Calculated properties

Within DFT-HSE06, T′-La₂CuO₄ (I4/mmm) (+2% biaxial strain in the (110) plane) (remark: without LO-TO splitting) is found to have a maximum zone-center phonon frequency (no LO-TO splitting) of 490 1/cm. As measured, unstrained La2CuO4 (Cmce) has a highest zone-centre phonon of 684 cm⁻¹ (10 K, infrared reflectance with Kramers-Kronig analysis).
Within DFT-PBEsol, Cs1 Ga1 In1 O4 Rb1 (I4̄) (remark: without LO-TO splitting) is found to have a maximum zone-center phonon frequency (no LO-TO splitting) of 708 1/cm.
Within MACE-MPA-0 (machine-learned potential), HfZr2Ru3 (P4/mmm) (remark: without LO-TO splitting) is found to have a maximum zone-center phonon frequency (no LO-TO splitting) of 241 1/cm.
Ba1 Pt1 Zr1 (P4/nmm) was studied in DFT-HSE06 (remark: without LO-TO splitting), where its maximum zone-center phonon frequency (no LO-TO splitting) equals 199 1/cm.
Al5 As6 Ga1 (P3m1) was studied in DFT-PBEsol (remark: without LO-TO splitting), where its maximum zone-center phonon frequency (no LO-TO splitting) equals 383 1/cm.
Within DFT-PBEsol, La1 Ni1 O4 (P1̄) (+2% uniaxial strain along [001], other dimensions held) (remark: without LO-TO splitting) is found to have a maximum zone-center phonon frequency (no LO-TO splitting) of 906 1/cm.
F4 Si1 (I4̄3m) (at 6 GPa) was studied in HSE06+D3 (remark: without LO-TO splitting), where its maximum zone-center phonon frequency (no LO-TO splitting) equals 992 1/cm.
FeP4 (C2221) was studied in DFT (LDA) (remark: without LO-TO splitting), where its maximum zone-center phonon frequency (no LO-TO splitting) equals 536 1/cm.
Hg1 P2 (P6₃/mmc) was studied in vdW-DF (remark: without LO-TO splitting), where its maximum zone-center phonon frequency (no LO-TO splitting) equals 496 1/cm.
O6 Sn1 Sr2 Ti1 (I4/m) was studied in DFT-r2SCAN (remark: without LO-TO splitting), where its maximum zone-center phonon frequency (no LO-TO splitting) equals 806 1/cm.
SrY2F8 (C2/m) was studied in DFT-PBEsol (remark: without LO-TO splitting), where its maximum zone-center phonon frequency (no LO-TO splitting) equals 453 1/cm.
AlB2-type ScB2 (P6/mmm) (+3% uniaxial strain along [0001]) was studied in DFT-r2SCAN (remark: without LO-TO splitting), where its maximum zone-center phonon frequency (no LO-TO splitting) equals 764 1/cm.
Ca2AlNbO6 (I4/m) (on the lattice of Sr2AlNbO6) was studied in DFT-HSE06 (remark: without LO-TO splitting), where its maximum zone-center phonon frequency (no LO-TO splitting) equals 819 1/cm.
Within DFT-HSE06, Al4 N3 P1 (Pm) (+1.5% biaxial strain in the (001) plane) (remark: without LO-TO splitting) is found to have a maximum zone-center phonon frequency (no LO-TO splitting) of 719 1/cm.
Within DFT-r2SCAN, Se2 Te1 Zn3 (Imm2) (-3% biaxial strain in the (001) plane) (remark: without LO-TO splitting) is found to have a maximum zone-center phonon frequency (no LO-TO splitting) of 226 1/cm.
Within DFT-PBEsol, CaAg2S2 (I41/amd) (remark: without LO-TO splitting) is found to have a maximum zone-center phonon frequency (no LO-TO splitting) of 352 1/cm.
Within DFT-r2SCAN, Au1 In1 Pd4 (C2/m) (at 9 GPa) (remark: without LO-TO splitting) is found to have a maximum zone-center phonon frequency (no LO-TO splitting) of 218 1/cm.
Within rVV10, Ru1 Se2 (C2/m) (+2.4% shear strain between [001] and [010]) (remark: without LO-TO splitting) is found to have a maximum zone-center phonon frequency (no LO-TO splitting) of 298 1/cm.
Al1 Ga1 N2 (R3̄m) (at 9 GPa) was studied in DFT-PBEsol (remark: without LO-TO splitting), where its maximum zone-center phonon frequency (no LO-TO splitting) equals 786 1/cm.
Within DFT-r2SCAN, Al2 Ca1 Te4 (Cccm) (remark: without LO-TO splitting) is found to have a maximum zone-center phonon frequency (no LO-TO splitting) of 362 1/cm.
Pd1 Pt3 (I4/mmm) (on the lattice of PdCu3) was studied in DFT-PBEsol (remark: without LO-TO splitting), where its maximum zone-center phonon frequency (no LO-TO splitting) equals 325 1/cm.
WMo2 (Fd-3m) (on the lattice of WCr2) was studied in DFT-r2SCAN (remark: without LO-TO splitting), where its maximum zone-center phonon frequency (no LO-TO splitting) equals 548 1/cm.
Within PET-OMat-S+D3(BJ) (machine-learned potential), Cl1 Ge1 H3 (Cmc2₁) (at 4.5 GPa) (remark: without LO-TO splitting) is found to have a maximum zone-center phonon frequency (no LO-TO splitting) of 2209 1/cm.
Within PET-OMat-S (machine-learned potential), Bi1 Br6 K1 Mg1 (P312) (remark: without LO-TO splitting) is found to have a maximum zone-center phonon frequency (no LO-TO splitting) of 224 1/cm.